{"formula": "MoSe2", "case": "sheet", "xc": "PBE0@PBE", "ionization potential [eV]": 5.82}
{"formula": "(11-20)-oriented AlGa2As3 surface", "sg": "#156", "case": "10.1 Å film", "xc": "PBE+D3(BJ)", "ionization potential [eV]": 5.04}
{"formula": "ZrTiO4", "sg": "I-4m2", "case": "(100) surface, 3.9 Å film", "xc": "PBE", "ionization potential [eV]": 7.15}
{"formula": "CaMg2Bi2", "sg": "P-3m1", "case": "(11-20) surface, 9.6 Å film", "xc": "HSE06", "ionization potential [eV]": 4.37}
{"formula": "(010)-oriented GaIn2P3 surface", "sg": "#44", "case": "18.2 Å film", "xc": "PBEsol", "ionization potential [eV]": 5.07}
{"formula": "(010)-oriented ordered Si0.75Ge0.25 surface", "sg": "#44", "case": "19.3 Å film, hydrogen-capped", "xc": "HSE06@PBE", "ionization potential [eV]": 4.72}
{"formula": "Mg2Cd2Se3Te", "sg": "P3m1", "case": "(11-20) surface, 8.8 Å film", "xc": "PBE", "ionization potential [eV]": 5.87}
{"formula": "(010)-oriented monoclinic NaOH surface", "sg": "#11", "case": "6.7 Å film", "xc": "r²SCAN", "ionization potential [eV]": 4.32}
{"formula": "MgZnO2", "sg": "R3m", "case": "(11-20) surface, 9.7 Å film", "xc": "PBE", "ionization potential [eV]": 5.51}
{"formula": "alpha-MoO3", "sg": "#62", "case": "two-dimensional (2D) nanosheet, 1 layer", "xc": "LDA", "ionization potential [eV]": 8.71, "experiment": "MoO3 (Pnma): ionisation energy 9.5 eV"}
{"formula": "GeSb2Se4", "sg": "#160", "case": "two-dimensional (2D) nanosheet, 1 layer", "xc": "HSEsol", "remark": "doubtful", "ionization potential [eV]": 5.89}
{"formula": "In2GaAl2As5", "sg": "Cm", "case": "(010) surface, 8.4 Å film", "xc": "PBEsol", "ionization potential [eV]": 5.14}
{"formula": "(100)-oriented ordered In0.5Ga0.5S surface", "sg": "#31", "case": "3.8 Å film", "xc": "HSE06@PBE", "ionization potential [eV]": 6.12}
{"formula": "(11-20)-oriented PbCdSeTe surface", "sg": "#156", "case": "9.2 Å film", "xc": "optB88-vdW", "ionization potential [eV]": 5.01}
{"formula": "(11-20)-oriented SnPbSeTe surface", "sg": "#160", "case": "8.9 Å film", "xc": "LDA", "ionization potential [eV]": 4.79}
{"formula": "HfZrO4", "sg": "Pc", "case": "(010) surface, 5.0 Å film", "xc": "PBEsol", "ionization potential [eV]": 7.25}
{"formula": "rock-salt MgSe", "sg": "Fm-3m", "case": "(001) surface, 10.9 Å film", "xc": "PBE", "ionization potential [eV]": 5.36}
{"formula": "Si3H", "case": "two-dimensional (2D) nanosheet, with Cl for the outermost H", "xc": "PBEsol", "ionization potential [eV]": 5.66}
{"formula": "(11-20)-oriented ordered Sc0.5Al0.5N surface", "sg": "#156", "case": "6.7 Å film", "xc": "revPBE", "ionization potential [eV]": 4.24}
{"formula": "(010)-oriented ZrPbS3 surface", "sg": "#62", "case": "7.4 Å film", "xc": "LDA", "ionization potential [eV]": 6.13}
{"formula": "(100)-oriented ordered Sc0.6In0.4N surface", "sg": "#12", "case": "18.4 Å film", "xc": "r²SCAN", "ionization potential [eV]": 5.18}
{"formula": "GaAlO3", "case": "(0001) film, about 9 Å thick, with Sc for the outermost Ga", "xc": "BLYP", "ionization potential [eV]": 3.60}
{"formula": "(11-20)-oriented ordered In0.5Ga0.5As surface", "sg": "#156", "case": "8.4 Å film", "xc": "r2SCAN+D3(BJ)", "ionization potential [eV]": 5.38}
{"formula": "(11-20)-oriented GaInAsP surface", "sg": "#156", "case": "6.2 Å film", "xc": "PBE0@PBE", "ionization potential [eV]": 6.12}
{"formula": "GaS", "sg": "#166", "case": "two-dimensional (2D) nanosheet, 2 layers", "xc": "HSE06", "ionization potential [eV]": 6.47, "experiment": "GaS (P63/mmc): ionisation energy 6.5 eV"}
{"formula": "Sb2Se3", "sg": "#62", "case": "two-dimensional (2D) nanosheet, 2 layers", "xc": "PBE0@PBE", "ionization potential [eV]": 5.58, "experiment": "Sb2Se3 (orthorhombic, Pbnm setting, Pnma): ionisation energy 5.13 eV ((100) face, XPS valence band edge and secondary electron cut-off)"}
{"formula": "GeSiO4", "sg": "P21212", "case": "(010) surface, 4.7 Å film", "xc": "PBE", "ionization potential [eV]": 7.69}
{"formula": "(001)-oriented cristobalite-type GeO2 surface", "sg": "#92", "case": "7.3 Å film", "xc": "PBEsol", "ionization potential [eV]": 8.13}
{"formula": "(11-20)-oriented AlGaAsSb surface", "sg": "#156", "case": "6.3 Å film", "xc": "r²SCAN", "ionization potential [eV]": 5.26}
{"formula": "(10-10)-oriented wurtzite LiI surface", "case": "4.0 Å film", "xc": "TPSS", "ionization potential [eV]": 6.70, "experiment": "LiI (Fm-3m): ionisation energy 7.3 eV (photoemission threshold)"}
{"formula": "HfS2", "case": "two-dimensional (2D) nanosheet", "xc": "PBE", "ionization potential [eV]": 6.50}
{"formula": "Ga4AlP5", "sg": "I-4m2", "case": "(100) surface, 5.8 Å film", "xc": "PBEsol", "ionization potential [eV]": 5.45}